DFT results

## BaSrNiAsO6 (space group P4/nmm)
DFT-PBE results
remark: doubtful: it includes the strain energy of another functional's geometry
energy of formation: -1.7 eV per atom

## Mn2Se3 (space group R-3)
DFT-PBEsol results
energy of formation: -0.4 eV per atom

## Ir2Cu (space group I4/mcm)
r2SCAN+rVV10 results
remark: doubtful: it includes the strain energy of another functional's geometry
energy of formation: 0.4 eV per atom

## AgIn2Ge2 (space group I41/amd)
DFT-PBE results
energy of formation: 0.2 eV per atom

## SrInVO4 (space group I4mm)
rSCAN results
remark: doubtful: it includes the strain energy of another functional's geometry
energy of formation: -2.3 eV per atom

## HgCdSeTe (space group Pmm2)
PBE+D3(BJ) results
energy of formation: -0.3 eV per atom

## SnSi3C2Ge2 (space group Pmm2)
rSCAN results
remark: doubtful: it includes the strain energy of another functional's geometry
energy of formation: 0.4 eV per atom

## Ga2AlN3 (space group P63mc)
r2SCAN+D3(BJ) results
remark: doubtful: it includes the strain energy of another functional's geometry
energy of formation: -1.1 eV per atom

## Ti2N (space group R-3m)
rev-vdW-DF2 results
remark: doubtful: it includes the strain energy of another functional's geometry
energy of formation: -1.4 eV per atom
observed: Ti2N (P42/mnm): formation enthalpy -397.4 kJ/mol, or -1.373 eV/atom (handbook value quoted as experimental)

## LiNiSnO4 (space group Imma)
PBE+U results
energy of formation: -1.8 eV per atom

## TlGaTe2 (space group P4/mmm)
DFT-PBEsol results
energy of formation: 0.0 eV per atom

## CsLiMoO4 (space group Cm)
DFT-PBE results
energy of formation: -2.1 eV per atom

## BeSnCTe (space group I212121)
TPSS results
remark: doubtful: it includes the strain energy of another functional's geometry
energy of formation: 0.4 eV per atom

## LuCrAsS (space group P4/nmm)
SCAN results
remark: doubtful: it includes the strain energy of another functional's geometry
energy of formation: -1.1 eV per atom

## Na2PbTiO4 (space group I-4m2)
MACE-MPA-0 (machine-learned potential) results
energy of formation: -2.0 eV per atom

## IrCu2Ti (space group F-43m)
DFT-PBEsol results
energy of formation: -0.3 eV per atom

## PtCu2Al6 (space group P-3m1)
DFT-PBEsol results
energy of formation: -0.4 eV per atom

## Ta2Se3Te (space group P3m1)
DFT-PBE results
remark: doubtful: it includes the strain energy of another functional's geometry
energy of formation: -0.7 eV per atom

## Si3GeO8 (space group Pmmm)
SevenNet-0 (machine-learned potential) results
energy of formation: -2.4 eV per atom

## Zr2CoCu (space group Pm)
TPSS results
remark: doubtful: it includes the strain energy of another functional's geometry
energy of formation: -0.2 eV per atom

## MoSeTe (space group Pm)
DFT (LDA) results
remark: doubtful: it includes the strain energy of another functional's geometry
energy of formation: -0.4 eV per atom

## PbH2 (space group Pnma)
PW91 results
energy of formation: 0.3 eV per atom

## Ni3Fe (space group R-3m)
DFT-r2SCAN results
remark: doubtful: it includes the strain energy of another functional's geometry
energy of formation: 0.0 eV per atom

## Cs2AuInI6 (space group P4/mmm)
DFT-r2SCAN results
energy of formation: -1.1 eV per atom